DFT results

When L12 LaPd3 (space group Pm-3m) is calculated with GGA-PBEsol, the shear modulus (Hill average) is 53.56 GPa, the Young's modulus (Hill average) is 141.4 GPa, the elastic constant C11 is 193.5 GPa, the elastic constant C12 is 100.1 GPa, the elastic constant C44 is 58.68 GPa and the Poisson's ratio (Hill average) is 0.320.
We ran optB88-vdW on W2MoSi6 (space group No. 21) (remark: doubtful) and found that its shear modulus (Hill average) is 137.3 GPa, its Young's modulus (Hill average) is 334.8 GPa, its Poisson's ratio (Hill average) is 0.219, its longitudinal speed of sound in a polycrystal is 6.713 km/s, its transverse speed of sound in a polycrystal is 4.027 km/s and its elastic Debye temperature is 553.3 K.
We ran EAM (force field) on Fe2PtNi (space group No. 139) and found that its shear modulus (Hill average) is 45.14 GPa, its Young's modulus (Hill average) is 124.6 GPa, its elastic constant C11 is 186.9 GPa, its elastic constant C12 is 164.2 GPa, its elastic constant C13 is 162.4 GPa and its elastic constant C33 is 213.9 GPa.
When Ti2WN3 (space group I4/mmm) is calculated with PET-OMAD-S (machine-learned potential), the shear modulus (Hill average) is 124.5 GPa, the Young's modulus (Hill average) is 328.4 GPa, the elastic constant C11 is 473.4 GPa, the elastic constant C12 is 299.8 GPa, the elastic constant C13 is 136.0 GPa and the elastic constant C33 is 625.4 GPa.
We ran GGA-PBE on CdZnSSe (space group P3m1) and found that its shear modulus (Hill average) is 20.06 GPa, its Young's modulus (Hill average) is 53.36 GPa, its elastic constant C11 is 75.04 GPa, its elastic constant C12 is 38.50 GPa and its elastic constant C13 is 35.41 GPa.
When TiVGe2 (space group No. 166) is calculated with PET-MAD-S 1.6 (machine-learned potential), the shear modulus (Hill average) is 65.07 GPa, the Young's modulus (Hill average) is 162.9 GPa, the elastic constant C11 is 190.6 GPa, the elastic constant C12 is 46.99 GPa, the elastic constant C13 is 87.00 GPa and the elastic constant C33 is 162.4 GPa.
We ran GGA-PBEsol on ordered Cd0.5Zn0.5SiO3 (space group No. 146) and found that its shear modulus (Hill average) is 62.36 GPa, its Young's modulus (Hill average) is 163.0 GPa, its elastic constant C11 is 375.9 GPa, its elastic constant C12 is 138.9 GPa and its elastic constant C13 is 55.14 GPa.
We ran PET-OMAD-S+D3(BJ) (machine-learned potential) on ordered AlSe0.75S0.25 (space group No. 156) and found that its shear modulus (Hill average) is 22.91 GPa, its Young's modulus (Hill average) is 57.36 GPa, its elastic constant C11 is 96.99 GPa, its elastic constant C12 is 30.73 GPa, its elastic constant C13 is 15.08 GPa and its elastic constant C33 is 52.21 GPa.
When PtNiGeSi (space group No. 6) is calculated with PET-OMat-S (machine-learned potential), the shear modulus (Hill average) is 58.53 GPa and the Young's modulus (Hill average) is 155.5 GPa.
When ordered Sn0.5Ge0.5S (space group No. 123) is calculated with GGA-PBE (remark: doubtful), the shear modulus (Hill average) is 37.70 GPa, the Young's modulus (Hill average) is 92.88 GPa, the elastic constant C11 is 105.0 GPa, the elastic constant C12 is 53.55 GPa, the elastic constant C13 is 13.93 GPa and the elastic constant C33 is 146.6 GPa.
We ran PET-OMat-S (machine-learned potential) on fcc elemental iron (remark: not the ground state) and found that its shear modulus (Hill average) is 99.38 GPa, its Young's modulus (Hill average) is 227.1 GPa, its elastic constant C11 is 165.4 GPa, its elastic constant C12 is 76.14 GPa, its elastic constant C44 is 168.4 GPa and its Poisson's ratio (Hill average) is 0.143. When it is measured, the Young's modulus is 120 GPa (austenite (fcc), 1185 K, dynamic technique), the C11 is 154 GPa (γ (fcc), single crystal, 1428 K, adiabatic, approximate), the C12 is 122 GPa (γ (fcc), single crystal, 1428 K, adiabatic, approximate) and the C44 is 77 GPa (γ (fcc), single crystal, 1428 K, adiabatic, approximate). When Fe (Im-3m) is measured, the shear modulus is 81.4 GPa (293 K). When Fe (bcc, Im-3m) is measured, the Poisson's ratio is 0.291.
When Heusler VFe2Al is calculated with r²SCAN, the shear modulus (Hill average) is 162.9 GPa, the Young's modulus (Hill average) is 398.5 GPa, the elastic constant C11 is 461.7 GPa, the elastic constant C12 is 128.5 GPa and the elastic constant C44 is 160.6 GPa.
When In2GaN3 (space group No. 44) is calculated with GGA-PBEsol, the shear modulus (Hill average) is 65.68 GPa, the Young's modulus (Hill average) is 171.9 GPa, the Poisson's ratio (Hill average) is 0.308, the Vickers hardness (empirical estimate) is 9.918 GPa, the longitudinal speed of sound in a polycrystal is 5.929 km/s and the transverse speed of sound in a polycrystal is 3.120 km/s.
When In2GaAlS6 (space group P-6m2) is calculated with SevenNet-0 (machine-learned potential), the shear modulus (Hill average) is 19.61 GPa, the Young's modulus (Hill average) is 53.90 GPa, the elastic constant C11 is 92.55 GPa, the elastic constant C12 is 71.64 GPa, the elastic constant C13 is 52.11 GPa and the elastic constant C33 is 108.0 GPa.
We ran r²SCAN on diamond-cubic Ge (space group Fd-3m) and found that its shear modulus (Hill average) is 54.11 GPa, its Young's modulus (Hill average) is 129.4 GPa, its elastic constant C11 is 125.3 GPa, its elastic constant C12 is 43.85 GPa and its elastic constant C44 is 65.42 GPa. Experimentally, it has a shear modulus of 56.46 GPa, a Young's modulus of 133 GPa (single crystal, 298 K, whisker, along its axis), a C11 of 128.9 GPa (single crystal, 300 K), a C12 of 48.3 GPa (single crystal, 298 K) and a C44 of 67 GPa (single crystal, 293 K, ultrasonic).
When AlGaPN (space group No. 6) is calculated with GGA-PBEsol (remark: doubtful), the shear modulus (Hill average) is 68.71 GPa, the Young's modulus (Hill average) is 173.0 GPa, the Poisson's ratio (Hill average) is 0.259, the Vickers hardness (empirical estimate) is 10.38 GPa, the longitudinal speed of sound in a polycrystal is 7.323 km/s and the transverse speed of sound in a polycrystal is 4.175 km/s.